[DD-PBE0] BaZrO3 (I4/mcm), +4.5% shear strain between [110] and [001]: computed band gap = 4.87 eV; vs experiment: unstrained BaZrO3 (perovskite, Pm-3m): band gap = 5.0 eV (powder, optical spectroscopy)
[DFT (r2SCAN)] VTaMoMn (P42/mmc) (remark: doubtful: a missing or small moment may come from starting with too little spin, or none): volume per atom = 14.4 A^3/atom
[r2SCAN+rVV10] Nb2WReS8 (Pmm2): enthalpy of formation = -1.01 eV/atom
[hybrid DFT (HSE06)] La3YLu2O9 (P3m1), under biaxial strain of -1% in the (10-10) plane: computed band gap = 5.29 eV
[HSEsol] CoPdB2 (Pmc21): density of electronic states g(E) within roughly 0.2 eV on either side of the Fermi level = 0.359 states/eV per atom
[HSE12+SOC] ZrTa3Pt2Ge4 (Cm), uniaxial [001] strain of -0.5%: computed band gap = 0.00 eV
[PET-OMat-S (machine-learned potential)] Mn6In2N (P4/mmm): enthalpy of formation = 0.00 eV/atom
[SevenNet-l3i5 (machine-learned potential)] YSe (Pm-3m): volume per atom = 22.6 A^3/atom; vs experiment: YSe (Fm-3m): volume = 23.19 Å³/atom (diffraction)
[DFT (PBEsol)] Sr3C (Cmme), at 1.5 GPa: volume per atom = 31.6 A^3/atom
[DFT (LDA)] fluorite-type CoSi2 (Fm-3m): volume per atom = 12.3 A^3/atom; vs experiment: volume = 12.87 Å³/atom (diffraction)
[HSE06+D3] C3H7NO2 (P-1), at p = 1 GPa (remark: doubtful: two programs disagree under rVV10): direction-averaged hole mass m_h (harmonic mean) = 5.229 m_0
[PBE+U] EuHgSnSe4 (Ama2): largest single-site spin moment (m_max) = 6.740 μB